## scheelite SrWO4, -4.5% biaxial strain in the (001) plane
r²SCAN results
atomic volume: 14.0 Å^3/atom

## SiO2 (P6_322, No. 182)
rigid-ion Morse (force field) results
remark: doubtful
atomic volume: 17.0 Å^3/atom
experiment: SiO2 (P3221): volume 12.55 Å³/atom (diffraction)

## B1 KCl
PET-OMat-S+D3(BJ) (machine-learned potential) results
atomic volume: 30.7 Å^3/atom
experiment: volume 31.08 Å³/atom (298 K, diffraction)

## alpha-quartz GeO2 (P3_221, No. 154)
MACE-MPA-0 (machine-learned potential) results
atomic volume: 14.4 Å^3/atom
experiment: volume 13.54 Å³/atom (298 K, diffraction)